Calculated properties

At the SevenNet-l3i5 (machine-learned potential) level, monoclinic ScInAlN$_3$ (space group C2/m) (-1.2% biaxial strain in the (100) plane) shows a volume of 11.1 Å³/atom.

According to MACE-MPA-0 (machine-learned potential), rhombohedral ZrTa$_4$C$_5$ (space group R$\bar{3}$m) (at 5 GPa) has a volume of 11.3 Å³/atom.

At the GGA-PBE level, tetragonal BaCoPtSn$_2$ (space group P4/nmm) shows a volume of 23.6 Å³/atom.

According to TPSS, rock-salt YAs (space group Fm-3m) has a volume of 24.6 Å³/atom. Experimentally, it has a volume of 24.21 Å³/atom (diffraction).